First-principles data

Task: estimate the HSE06@PBE result for AlP (aluminum monophosphide) [#166] (at 12 GPa).
Answer: calculated band gap 1.01 eV
In experiments on AlP (F-43m) at ambient pressure, the band gap is 2.45 eV (300 K).

Task: estimate the DFT-PBE result for BeCd2ZnSe4 [#6].
Answer: calculated band gap 0.92 eV

Task: estimate the GLLB-SC result for calcite-type cadmium(II) carbonate.
Answer: calculated band gap 5.25 eV

Q: What does DFT-HSE06 give for Fe3GeS4O [#187]?
A: The calculated band gap is 0.00 eV.

Task: estimate the r2SCAN+D3(BJ) result for Nb2WMoS8 [P3m1] (+1% biaxial strain in the (0001) plane).
Answer: calculated band gap 0.00 eV

Q: What does HSE06@PBE give for cubic SrSnO3 [Pm-3m] (at 5 GPa)?
A: The calculated band gap is 3.53 eV.
Measurements on SrSnO3 (Pnma) at ambient pressure find a band gap of 4.16 eV.

Q: What does DFT-HSE06 give for Ag6GeCrS8 [#6] (+2% biaxial strain in the (010) plane, other dimensions held)?
A: The calculated band gap is 0.75 eV.

Task: estimate the DFT-r2SCAN result for HfSiO4 (hafnium(IV) silicate) [#164].
Answer: calculated band gap 4.36 eV
In experiments on HfSiO4 (amorphous), the band gap is 6.0 eV.

Q: What does DFT (LDA) give for Se (elemental selenium) [#51] (+3% biaxial strain in the (001) plane)?
A: The calculated band gap is 0.00 eV.
As measured, unstrained Se (P3121) has a band gap of 1.8 eV (298 K).

Task: estimate the PBE0@PBE result for HfGeO4 [P-421m] (-1.2% biaxial strain in the (001) plane).
Answer: calculated band gap 5.26 eV

Task: estimate the DFT-HSE06 result for ordered Al0.2Sc0.8N [#166] (+2% biaxial strain in the (0001) plane).
Answer: calculated band gap 1.15 eV

Task: estimate the HSE06@PBE result for K2SeBr6 (potassium hexabromoselenate(IV)) [#225] (-2% uniaxial strain along [111]).
Answer: calculated band gap 2.39 eV

Q: What does DFT-HSE06 give for an ultrathin sheet of SnPtS4 (+1% uniaxial strain along a shortest lattice vector)?
A: The calculated band gap is 2.20 eV.

Task: estimate the GW (G0W0 from PBE) result for FeSi-type ruthenium monosilicide [#198] (remark: doubtful: the step to a band edge, which was taken from another method's bands, may not hold here).
Answer: calculated band gap 0.33 eV
Measurements on it find a band gap of 0.26 eV (electrical transport).

Task: estimate the DFT-PBE result for ordered Sn0.125Si0.875C [#8] (-4.5% uniaxial strain along [001]).
Answer: calculated band gap 1.34 eV

Q: What does PBE0@PBE give for SnSSe [C2/m]?
A: The calculated band gap is 2.03 eV.
Experiment gives SnSSe (alloy, P-3m1) a band gap of 1.59 eV (nanostructure, diffuse reflectance).